When ZnGeAs2 (space group R3m) is calculated with DFT-r2SCAN, the density is 5.245 g/cm³, the mean NN distance is 2.421 angstrom, the unit-cell edge length a is 4.021 angstrom, the c lattice constant is 19.53 angstrom and the average distance from the As site to its 4 nearest neighbors is 2.463 angstrom. Experimentally, ZnGeAs2 (I-42d) has a density of 5.26 g/cm³ (298 K, pycnometry).
When HfWN2 (space group P-6) (+0.8% biaxial strain in the (10-10) plane) is calculated with sX-LDA, the electronic DOS in a window of about ±0.4 eV centered on the Fermi energy is 0.141 states/eV per atom.
When Ta2Mo5 (space group C2/m) (on the lattice of V2Mo5) is calculated with DFT-r2SCAN, the electronic DOS in a window of about ±0.2 eV centered on the Fermi energy is 0.463 states/eV per atom, the Voigt–Reuss–Hill shear modulus is 145.3 GPa, the polycrystalline Young's modulus (Hill) is 383.2 GPa, the Poisson's ratio νH in the Hill approximation is 0.319, the longitudinal sound speed in the polycrystalline material is 6.387 km/s and the transverse wave speed cT in a polycrystalline solid is 3.293 km/s.
We ran DFT-r2SCAN on AgMgInTe3 (space group Cm) and found that its formation energy per atom is -0.59 eV per atom.
When PdNi2In (space group P4/mmm) is calculated with DFT-r2SCAN, the stiffness matrix element C12 is 142.6 GPa, the stiffness matrix element C13 is 138.9 GPa, the stiffness matrix element C33 is 204.3 GPa, the stiffness matrix element C44 is 96.20 GPa, the largest local magnetic moment (spin contribution) is 0.438 μ_B and the Poisson's ratio νH in the Hill approximation is 0.324.
We ran HSE06@PBE on Rb2SnCl6 (space group Fm-3m) (on the lattice of K2SnCl6) and found that its theoretical direct gap Eg,dir is 3.788 eV. In experiments on unstrained Rb2SnCl6 (Fm-3m), the optical gap is 4.42 eV (powder, diffuse reflectance).
We ran DFT-PBEsol on Ni3C (space group R-3c) and found that its average volume per atom is 9.5 Å3/atom.
We ran SOGGA11 on epsilon1-Cu3Ge (+2% uniaxial strain along [100], other dimensions held) and found that its electronic DOS in a window of about ±0.2 eV centered on the Fermi energy is 0.281 states/eV per atom.
When CoV (space group Pm-3m) (-1% uniaxial strain along [110]) is calculated with DFT-PBEsol, the theoretical bandgap is 0.00 eV.
When Sr2CrNbO6 (space group C2/m) (spins alternating (110) planes) is calculated with mTASK, the largest local magnetic moment (spin contribution) is 2.972 μ_B.
When MnAl2Si (space group P63/mmc) is calculated with MACE-MPA-0 (machine-learned potential), the incompressibility is 140 GPa.
When ScPtAuCu (space group Pmmm) is calculated with WC, the electronic DOS in a window of about ±0.2 eV centered on the Fermi energy is 0.654 states/eV per atom and the Fermi-surface average of vF is 3.792 10⁵ m/s.
We ran MACE-MPA-0 (machine-learned potential) on ordered Si0.5Ge0.5S2 (space group C2) and found that its incompressibility is 23 GPa.
We ran DFT-PBEsol on HfZr2CrC4 (space group P1) (P1 order) and found that its formation energy per atom is -0.55 eV per atom.
We ran DFT-PBEsol on Ni3Co (space group P63/mmc) (+1.2% biaxial strain in the (0001) plane) and found that its total magnetic moment per atom is 0.91 Bohr magnetons per atom. Measurements on unstrained Ni3Co (Fm-3m) find a saturation moment per atom of 0.9 μB (extrapolated to 0 K and infinite field, magnetic induction).
When Zr3In2Ga (space group P4/mmm) (-2.25% uniaxial strain along [100], other dimensions held) is calculated with DFT-PBEsol, the electronic DOS in a window of about ±0.2 eV centered on the Fermi energy is 0.727 states/eV per atom, the strain energy is 6.148 meV/atom and the uniaxial normal stress (compression negative) is -4.282 GPa.
We ran HSE06+D3 on In4Ga2Te3Se3 (space group P3m1) (-2.4% biaxial strain in the (0001) plane) and found that its strain along the (0001) plane normal is 1.628 %.
We ran r²SCAN+D3(BJ) on HfSn2S4Se2 (space group P-3m1) and found that its unit-cell edge length a is 3.699 angstrom, its c lattice constant is 18.09 angstrom, its density is 5.440 g/cm³ and its mean NN distance is 2.593 angstrom.
When TaVO5 (space group P-1) is calculated with DFT-PBEsol, the formation energy per atom is -2.60 eV per atom.
When BeCd2SeTe2 (space group Imm2) is calculated with SevenNet-0+D3(BJ) (machine-learned potential), the formation energy per atom is -0.40 eV per atom.
When ordered Au2Al0.5Ga0.5 (space group Pmc21) is calculated with vdW-DF2, the electronic DOS in a window of about ±0.4 eV centered on the Fermi energy is 0.233 states/eV per atom.
We ran DFT-r2SCAN on Pb2Zn2STe3 (space group R3m) and found that its directionally averaged hole effective mass (harmonic mean) is 0.345 m0.
We ran r²SCAN+D3(BJ) on C10H8Cl2F2N2Pt (space group P-1) (at 1 GPa) (remark: doubtful) and found that its directionally averaged hole effective mass (harmonic mean) is 7.845 m0.
When La4Ti3O12 (space group R-3) (+3.6% shear strain between [11-20] and [1-100]) is calculated with DFT-r2SCAN, the mean NN distance is 2.019 angstrom, the d_min(La–first shell) is 2.408 angstrom and the longest La–neighbour distance in the first coordination sphere is 2.850 angstrom.